DFT results

Q: What does PET-OMAD-S (machine-learned potential) give for Ti2NbN3 (titanium niobium nitride) (space group I4/mmm, no. 139) (remark: without LO-TO splitting)?
A: The top zone-centre optical mode is 594 1/cm.

Q: What does PET-OMat-S (machine-learned potential) give for PbAl2Te4 (lead aluminum telluride) (space group I422, no. 97) (remark: without LO-TO splitting)?
A: The top zone-centre optical mode is 335 1/cm.

Q: What does DFT-PBEsol give for α-GeTe (space group R3m) (+1.2% uniaxial strain along [0001]) (remark: without LO-TO splitting)?
A: The top zone-centre optical mode is 129 1/cm.
Measurements on unstrained GeTe (rhombohedral, R3m) find a highest zone-centre phonon of 122 cm⁻¹ (A1 mode, Raman).

Q: What does DFT-PBE give for rocksalt NaF (space group Fm-3m, no. 225) (remark: without LO-TO splitting)?
A: The top zone-centre optical mode is 229 1/cm.
Measurements on NaF (Fm-3m) find a highest zone-centre phonon of 250.5 cm⁻¹.

Task: estimate the DFT-PBEsol result for TiMoN2 (titanium molybdenum nitride) (space group P-3m1, no. 164) (P = 15 GPa) (remark: without LO-TO splitting).
Answer: top zone-centre optical mode 670 1/cm

Q: What does PET-OMAD-S+D3(BJ) (machine-learned potential) give for In3Al4P3As4 (space group R3m, no. 160) (remark: without LO-TO splitting)?
A: The top zone-centre optical mode is 391 1/cm.

Q: What does DFT (LDA) give for LiBTe2 (space group P3m1, no. 156) (remark: without LO-TO splitting)?
A: The top zone-centre optical mode is 604 1/cm.

Task: estimate the DFT (LDA) result for a sheet of FeBr2 (iron bromide) (remark: without LO-TO splitting).
Answer: top zone-centre optical mode 250 1/cm

Task: estimate the MACE-MPA-0 (machine-learned potential) result for InScO2 (indium scandium oxide) (space group P6_3/mmc, no. 194) (remark: without LO-TO splitting).
Answer: top zone-centre optical mode 533 1/cm

Task: estimate the DFT-PBE result for SiGe (space group Cm, no. 8) (+1.6% equibiaxial strain in (010), other strain components zero) (remark: without LO-TO splitting).
Answer: top zone-centre optical mode 448 1/cm
Experiment gives Si0.5Ge0.5 (diamond-type random alloy, Fd-3m) a highest zone-centre phonon of 490 cm⁻¹ (film, 300 K, Raman scattering).

Q: What does DFT-PBE give for B2 RbI (remark: without LO-TO splitting)?
A: The top zone-centre optical mode is 52 1/cm.
In the lab, RbI (Fm-3m) shows a highest zone-centre phonon of 76 cm⁻¹ (film, far-infrared transmission).

Q: What does DFT-PBEsol give for Nb2O5 (niobium oxide) (space group I4/mmm, no. 139) (remark: without LO-TO splitting)?
A: The top zone-centre optical mode is 1002 1/cm.
Experimentally, Nb2O5 (H, P2/m) has a highest zone-centre phonon of 995 cm⁻¹ (298 K).